Computed values

Task: estimate the r2SCAN, from the optical spectrum result for Cu2Te3 in Pmma, no. 51 (wavelength: 633, thickness: 10).
Answer: free-carrier plasma frequency ω_p 3.55 eV

Q: What does r²SCAN give for MoAlSi in I4mm?
A: The magnetic moment is 0.00 μB/atom.

Task: estimate the r2SCAN+rVV10 result for chalcopyrite BeSiAs2.
Answer: bulk modulus B_0 86 GPa

Q: What does r2SCAN's bands fitted to HSE06's (with spin-orbit coupling) give for OsSbTe in P2_1/c, no. 14?
A: The electronic band gap used (HSE06 hybrid functional, spin-orbit effects included) is 1.50 eV.

Task: estimate the HSE06 result for V2O3F3 in P1, no. 1 (remark: without scattering by spins).
Answer: lattice thermal conductivity along the a axis at 300 K from the Boltzmann transport equation with HSE06 4.32 W/mK, BTE-calculated LTC along the b axis at 300 K using HSE06 4.41 W/mK, phonon thermal conductivity along c at 300 K from Boltzmann transport calculations with the HSE06 hybrid functional 4.30 W/mK, Tr(κ_L)/3 of the isotope-pure crystal at 300 K from the phonon Boltzmann equation with HSE06 4.73 W/mK and phonon thermal conductivity in the direction of highest conductivity at 300 K from HSE06 Boltzmann transport calculations 5.58 W/mK

Q: What does r2SCAN+rVV10 give for CdZnSb2 in P2_12_12_1, no. 19?
A: The lattice contribution to the thermal conductivity along a at 300 K (Boltzmann transport, r2SCAN functional) is 0.96 W/mK, the κ_L along b at 300 K (r2SCAN, phonon BTE) is 1.15 W/mK, the κ_L along c at 300 K (r2SCAN-BTE) is 1.21 W/mK, the mean free path above which phonons carry half of the heat at 300 K (Boltzmann transport, r²SCAN) is 74.6 nm, the r2SCAN-BTE orientationally averaged lattice thermal conductivity at 300 K in the isotopically pure limit is 1.11 W/mK and the fractional four-phonon contribution to the inverse lifetime of heat-carrying phonons at 300 K from Boltzmann transport theory at the r2SCAN level is 11.5 %.

Q: What does MPB, on r2SCAN with the gap of HSE06 give for BaMg2O3 in Immm, no. 71?
A: The shortest wavelength with anomalous dispersion in a waveguide is 632 nm.

Task: estimate the r²SCAN result for the (3 1 -3) facet of Li5Mg2Ag5 in C2/m, no. 12.
Answer: specific surface energy 0.74 J m-2

Q: What does perturbation theory (r2SCAN) give for CaBi2Se4 in R-3m?
A: The AMSET input high-frequency relative permittivity is 10.4.

Q: What does r²SCAN give for Ti2Si in I4/mcm?
A: The ΔH_f is -0.71 eV atom⁻¹.

Task: estimate the r²SCAN result for the (0001) facet of Ca3Al2O6 (C3A) in R3, no. 146.
Answer: specific surface energy 1.23 J m-2

Task: estimate the HSE06+D3 result for BiAsTeSe2 in R3m, no. 160.
Answer: theoretical direct gap E_g^dir 0.38 eV, ρ 7.36 g/cm^3 and energy above the convex hull of competing phases 6 meV/atom

Q: What does linear response in r2SCAN give for MgAl2 in Fd-3m, no. 227 (spin-orbit: if heavy)?
A: The λ is 0.42.

Task: estimate the r²SCAN result for the (100) surface of Cu2SnSe2S in Cmc21.
Answer: specific surface energy 0.21 J m-2

Q: What does r2SCAN0 give for Hf2TiO6 in P42/mnm?
A: The cell volume per atom is 11.7 Å³/atom.

Q: What does anisotropic Eliashberg theory in r2SCAN give for WNiB2 in Amm2, no. 38?
A: The anisotropic Eliashberg T_c (r2SCAN) is 5.9 K.

Q: What does r2SCAN+rVV10 give for the (1 0 0) facet of InSbS in C2/m, no. 12?
A: The IP is 5.38 eV.

Q: What does r²SCAN give for the (1 0 2) facet of K2Ga3 in I4/mmm, no. 139 (remark: perhaps lowered by a distortion)?
A: The specific surface energy is 0.41 J m-2.

Q: What does G0W0 from r2SCAN give for SrPtZn in Pnma, no. 62?
A: The inelastic lifetime τ of 2 eV electrons in the G0W0 approximation is 4.9 fs, the electron inelastic mean free path λ at 2 eV in the G0W0 approximation is 2.6 nm, the electron inelastic mean free path λ at 5 eV in the G0W0 approximation is 0.7 nm, the hot-hole lifetime at 2 eV (G0W0) is 12.8 fs and the inelastic scattering length of holes at 2 eV in the G0W0 approximation is 3.2 nm.

Q: What does r²SCAN give for Cd3Te2S in Cc (temperature: 300)?
A: The κ_L along c at 300 K (r2SCAN-BTE) is 3.76 W/mK.

Q: What does PBEsol give for Ba3Al3N5 in C2/c, no. 15 (temperature: 300)?
A: The four-phonon scattering fraction for heat-carrying phonons at 300 K (BTE, PBEsol) is 10.4 % and the PBEsol BTE phonon MFP at 50% thermal conductivity accumulation at 300 K is 5.6 nm.

Q: What does HSE06 give for GaAl2N3 in Cm?
A: The theoretical direct gap E_g^dir is 4.68 eV and the theoretical band gap including spin-orbit coupling is 4.67 eV.
Experimentally, GaAl2N3 (alloy, P63mc) has a band gap of 4.87 eV (film, optical transmittance and reflectance).

Q: What does r²SCAN give for AgCdSeF in Pmma, no. 51?
A: The cell volume per atom is 20.4 Å³/atom.

Task: estimate the r²SCAN result for Hf3WN6 in Cmc21.
Answer: cell volume per atom 12.2 Å³/atom

Q: What does an optimally tuned hybrid (PBE-based) give for CuHg2BS4 in I-4, no. 82?
A: The tuned short-range exact-exchange admixture is 23.2 % and the mean-square spread of the Wannier orbital chosen for optimal tuning is 2.39 Å².

Q: What does HSE06 give for Mg4CdTe5 in I-4, no. 82?
A: The theoretical direct gap E_g^dir is 2.95 eV and the theoretical band gap including spin-orbit coupling is 2.66 eV.

Q: What does strained cells' levels (r2SCAN, without spin-orbit coupling) give for chalcopyrite silver gallium disulfide in I-42d, no. 122?
A: The valence-band deformation potential is 2.4 eV.

Q: What does r2SCAN+rVV10 give for La4Bi3Te in I4/mmm?
A: The magnetic moment is 0.00 μB/atom.

Task: estimate the r²SCAN result for the (2 0 1) facet of Y5Au2 in C2/c, no. 15.
Answer: electron work function 3.22 eV

Q: What does r²SCAN give for Rb2Se5 in P212121?
A: The ε_elec from r2SCAN is 5.85.

Q: What does HSE06 give for SrCa2CdO4 in Cmmm?
A: The theoretical direct gap E_g^dir is 4.56 eV.

Task: estimate the r²SCAN result for CaIn7 in Fm-3m, no. 225.
Answer: cell volume per atom 26.2 Å³/atom